| Compound | Space group | Theory | Volume [Å³/atom] | measured |
|---|---|---|---|---|
| C$_8$H$_7$BrO$_2$Ru | #2 | rVV10 | 12 | volume = 12.71 Å³/atom (298 K, diffraction) |